We ran PBE on TiZr$_{2}$TaSi$_{4}$ [No. 25] (+0.8% uniaxial strain parallel to [010]) and found that its volume is 16.7 Å³/atom. When AgNiAsBr [R3m] is calculated with PET-OMat-S (machine-learned potential), the volume is 20.2 Å³/atom. We ran LDA on Sc$_{3}$Fe$_{2}$Si$_{3}$ [No. 63] and found that its volume is 14.9 Å³/atom. When SiGe [No. 51] is calculated with PW91, the volume is 22.0 Å³/atom. When BaMnZn$_{2}$ [No. 123] (FM state) is calculated with PBE, the volume is 22.0 Å³/atom. We ran PET-OMat-S (machine-learned potential) on Si$_{4}$C$_{3}$Ge [No. 186] (-3% uniaxial strain parallel to [0001]) and found that its volume is 12.5 Å³/atom. We ran PBE+U on LaCo4Ni3O12 [Im-3] and found that its volume is 9.8 Å³/atom. When CdS [No. 186] (at a pressure of 1.5 GPa) is calculated with RPBE, the volume is 26.4 Å³/atom. In experiments on CdS (F-43m) at ambient pressure, the volume is 24.81 Å³/atom (diffraction). When Ni$_{4}$Si$_{3}$Ge [No. 6] (+1% uniaxial strain parallel to [100]) is calculated with PBEsol, the volume is 12.2 Å³/atom. When CuGaF$_{4}$ [No. 65] is calculated with PBE+D3, the volume is 12.7 Å³/atom. We ran PBE on cubic SrSi$_{2}$ and found that its volume is 23.4 Å³/atom. In the lab, it shows a volume of 23.26 Å³/atom (diffraction). We ran PBEsol on BaMnSb$_{2}$ [No. 139] and found that its volume is 28.8 Å³/atom. Measurements on BaMnSb2 (I4/mmm) find a volume of 31.22 Å³/atom (diffraction). We ran PBEsol on GeSi$_{5}$N$_{8}$ [No. 6] (-3% (010) biaxial strain) and found that its volume is 10.3 Å³/atom. When LuNbO$_{4}$ [No. 115] (at a pressure of 2.5 GPa) is calculated with PBE, the volume is 11.3 Å³/atom. We ran MACE-MPA-0 (machine-learned potential) on Cu$_{2}$MgSiS$_{4}$ [No. 164] and found that its volume is 19.7 Å³/atom. In the lab, Cu2MgSiS4 (Pmn21) shows a volume of 18.83 Å³/atom (293 K, diffraction). We ran PET-MAD-S 1.6 (machine-learned potential) on HfZrO$_{4}$ [No. 123] and found that its volume is 10.8 Å³/atom. When Ca$_{2}$TiVO$_{6}$ [No. 123] is calculated with PET-OMat-S (machine-learned potential), the volume is 11.6 Å³/atom. We ran LDA on SnHgS2 [Pm] and found that its volume is 21.2 Å³/atom. We ran PBEsol on ZrSn2N4 [P21/m] (at 5 GPa) and found that its volume is 15.3 Å³/atom. We ran r²SCAN on CSi2 [P3m1] and found that its volume is 12.2 Å³/atom. When TaMoS$_{4}$ [No. 187] is calculated with PBE+D3(BJ), the volume is 18.1 Å³/atom. We ran PET-MAD-S 1.6 (machine-learned potential) on KHg2 [Imma] (+2.4% uniaxial strain along [100]) and found that its volume is 31.9 Å³/atom. Experimentally, unstrained KHg2 (Imma) has a volume of 30.55 Å³/atom (diffraction). We ran PBE on ZrIn$_{8}$ [No. 139] and found that its volume is 25.5 Å³/atom. When GaAl$_{4}$As$_{5}$ [No. 8] is calculated with GFN1-xTB (tight binding), the volume is 22.1 Å³/atom. We ran PBE on Ti$_{5}$CN$_{4}$ [No. 71] (-0.8% uniaxial strain parallel to [001]) and found that its volume is 9.7 Å³/atom. We ran r²SCAN on CuZnSe$_{2}$ [No. 160] (-1% (0001) biaxial strain) and found that its volume is 21.2 Å³/atom. We ran MACE-MPA-0 (machine-learned potential) on CuPdAgIn [No. 216] and found that its volume is 16.6 Å³/atom. We ran r²SCAN on Ta2S5 [C2/m] and found that its volume is 30.0 Å³/atom. We ran r²SCAN on Bi [No. 129] (remark: doubtful) and found that its volume is 34.5 Å³/atom. Measurements on Bi (R-3m) find a volume of 35.38 Å³/atom (diffraction). We ran GFN1-xTB (tight binding) on Ge$_{9}$C [No. 8] (+3% (010) biaxial strain) and found that its volume is 22.6 Å³/atom. When BaFe$_{2}$TiO$_{6}$ [No. 146] is calculated with PET-OMat-S (machine-learned potential), the volume is 12.3 Å³/atom. We ran PBE on Mg$_{2}$CrIr$_{5}$C$_{2}$ [No. 127] and found that its volume is 13.1 Å³/atom.